Formula; Symmetry; Case; Method; Result; experimental value
orthorhombic Te2SO7(010) slab; Pmn2_1; -; HSE06, as a correction to r2SCAN+rVV10; "ionization energy (HSE06) 9.18 eV; HSE06 electron affinity 4.16 eV"; -
orthorhombic ThTaC2(111) slab; Pnma; -; r2SCAN meta-GGA; specific surface energy 2.10 J/m^2; -
tetragonal Zr2As3Se; P4mm; -; DFT (PBEsol); "modulus of elasticity in shear 63 GPa; Young's modulus of elasticity 160 GPa"; -
hexagonal Sc4InN3(10-10) slab; P6_3/mmc; -; r2SCAN+rVV10; specific surface energy 1.71 J/m^2; -
La5RuTe4; I4/m; (100) surface; r2SCAN+rVV10; specific surface energy 0.72 J/m^2; -
rhombohedral Sr6CdHf(BO3)6; R-3; -; r2SCAN meta-GGA; E_f -3.00 eV/atom; -
rhombohedral K3GdI3Cl3; R3; -; r2SCAN+rVV10; "modulus of elasticity in shear 4 GPa; Young's modulus of elasticity 12 GPa"; -
monoclinic ordered Hf0.5Ti2.5C2; C2/m; -; DFT (PBEsol); net magnetization 0.00 Bohr magnetons per atom; -
gamma-brass Au5Cd8(110) slab; -; -; r2SCAN meta-GGA; work function φ 4.24 eV; -
mullite-type Bi2Al4O9; -; vanadium-for-Bi substitution; the study of a defect (r2SCAN, against HSE06's band edges); defect formation energy E_f (E_F at midgap, most favorable chemical potentials) 2.12 eV; -
triclinic CaHg7Zn8S16; P1; -; r2SCANh; volume per atom 22.8 Å³/atom; -
cubic Cu3As(111) slab; Pm-3m; -; r2SCAN meta-GGA; specific surface energy 0.91 J/m^2; -
orthorhombic Ca2PN3; Cmce; -; r2SCAN meta-GGA; E_f -1.33 eV/atom; -
SrTa2O6; Pnma; (010) surface; r2SCAN meta-GGA; specific surface energy 1.06 J/m^2; -
orthorhombic YAsTe; Pnma; -; r2SCAN meta-GGA; net magnetization 0.00 Bohr magnetons per atom; -
B19 NbPt; -; -; r2SCAN meta-GGA; "mass per unit volume 14.68 g cm⁻³; energy above the convex hull of competing phases 18 meV atom⁻¹; cohesive energy (E_coh) 6.75 eV/atom; total density of states (TDOS) at E_F 0.54 per eV per atom"; -
cubic Zn3BeTe4; P-43m; -; r2SCAN meta-GGA; "modulus of elasticity in shear 28 GPa; Young's modulus of elasticity 72 GPa"; -
1T-Li2MnO2; -; -; r2SCAN+U; volume per atom 9.2 Å³/atom; volume = 9.38 Å³/atom (diffraction)
beta-Ag2MoO4; -; -; HSE06 with spin-orbit coupling where it matters, over all directions; effective mass of electrons 1.07 m_0; -
monoclinic Hg2Sb3Cl; C2/c; -; vdW-DF3-opt2; net magnetization 0.00 Bohr magnetons per atom; -
tetragonal AgPd3S4; P4_2/m; -; r2SCAN+rVV10; net magnetization 0.00 Bohr magnetons per atom; -
InGeTe3; P-31m; -; HSE06 hybrid DFT; calculated minimum vertical gap between the valence and conduction bands 1.30 eV; -
tetragonal SrZnSe2; I-42d; -; r2SCAN+rVV10; net magnetization 0.00 Bohr magnetons per atom; -
C6O2F4; P21/c; Ga on C's site; the study of a defect (r2SCAN+rVV10, against HSE06's band edges); defect formation energy E_f (E_F at midgap, most favorable chemical potentials) 4.42 eV; -